{"compound": "monoclinic MgCaOS", "space_group": "Cm", "method": "r2SCAN", "remark": "doubtful: the cells may differ in a second way, such as a distortion that only some of them made, so their differences needn't come from the stated change", "computed band gap [eV]": 3.5}
{"compound": "orthorhombic Ba₅P₄", "space_group": "Pnma", "system": "-0.8% uniaxial strain along [001]", "method": "B3LYP", "computed band gap [eV]": 2.2}
{"compound": "Sc5BN6", "space_group": "P3m1", "method": "HSEsol", "computed band gap [eV]": 2.6}
{"compound": "tetragonal VAlSe₄", "space_group": "I4̄", "system": "+1.2% biaxial strain in the (001) plane", "method": "PBE", "computed band gap [eV]": 0.3}
{"compound": "Sn₂ZrHfTe₈", "system": "sheet, -1.5% biaxial strain in its plane", "method": "PBEsol", "computed band gap [eV]": 0.0}
{"compound": "monoclinic Nb₂ZrHfO₈", "space_group": "Pm", "method": "WC", "computed band gap [eV]": 0.0}
{"compound": "orthorhombic SnGeO₄", "space_group": "Cmmm", "method": "HSE03", "computed band gap [eV]": 2.1}
{"compound": "tungsten diselenide", "system": "sheet, +0.5% biaxial strain in its plane", "method": "HSE03", "computed band gap [eV]": 1.8}
{"compound": "tetragonal ZnHgTe₂", "space_group": "P4̄m2", "method": "HSE06", "computed band gap [eV]": 0.5}
{"compound": "tetragonal bismuth oxychloride", "space_group": "P4/nmm", "system": "at 4 GPa", "measured": "BiOCl (P4/nmm) at ambient pressure: band gap = 3.23 eV (powder, diffuse reflectance)", "method": "GW (G0W0@PBE)", "computed band gap [eV]": 3.6}
{"compound": "monoclinic AlGa₃InP₅", "space_group": "Cm", "system": "on the lattice of InGa3AlAs5", "method": "r2SCAN+rVV10", "computed band gap [eV]": 0.8}
{"compound": "Ge2Si", "space_group": "Imma", "system": "+1.5% shear strain between [001] and [100]", "method": "HSE06@PBE", "computed band gap [eV]": 0.9}
{"compound": "orthorhombic In₂ClI", "space_group": "Amm2", "method": "r2SCAN+rVV10", "computed band gap [eV]": 1.2}
{"compound": "BaCaZr2O6", "space_group": "P4/mmm", "method": "r2SCANh", "computed band gap [eV]": 4.6}
{"compound": "WAsBr", "space_group": "P-3m1", "method": "HSE06", "computed band gap [eV]": 0.0}
{"compound": "orthorhombic Al₂Ga₂InSb₅", "space_group": "Imm2", "method": "TPSS", "computed band gap [eV]": 0.3}
{"compound": "orthorhombic SnTi₂Ba₃O₉", "space_group": "Cmmm", "method": "PBE+U", "computed band gap [eV]": 2.8}
{"compound": "monoclinic SiGe₂N₄", "space_group": "P2₁/m", "system": "+6.75% shear strain between [001] and [010]", "method": "PBEsol", "computed band gap [eV]": 2.7}
{"compound": "rhombohedral Ta₂LiKO₆", "space_group": "R32", "method": "HSE06@PBE", "computed band gap [eV]": 4.4}
{"compound": "rhombohedral zinc silicon nitride", "space_group": "R3̄m", "method": "LDA", "computed band gap [eV]": 2.3}
{"compound": "orthorhombic ZnCd₂SeTe₂", "space_group": "Imm2", "system": "+2% biaxial strain in the (100) plane", "method": "HSE06@PBE", "computed band gap [eV]": 1.1}
{"compound": "monoclinic Ge₃Si", "space_group": "C2/m", "method": "HSE06", "computed band gap [eV]": 1.0}
{"compound": "Nb2C", "space_group": "P-3m1", "system": "at 6 GPa", "measured": "NbC0.5 (alloy, orthorhombic) at ambient pressure: band gap = 0 eV (a metal, no gap)", "method": "LAK", "computed band gap [eV]": 0.0}
{"compound": "Bi4Se3Te3", "space_group": "Pm", "system": "+1.5% biaxial strain in the (001) plane, other dimensions held", "method": "PBE+D3", "remark": "doubtful: the k-points may have missed a band edge, or a crossing of bands", "computed band gap [eV]": 0.7}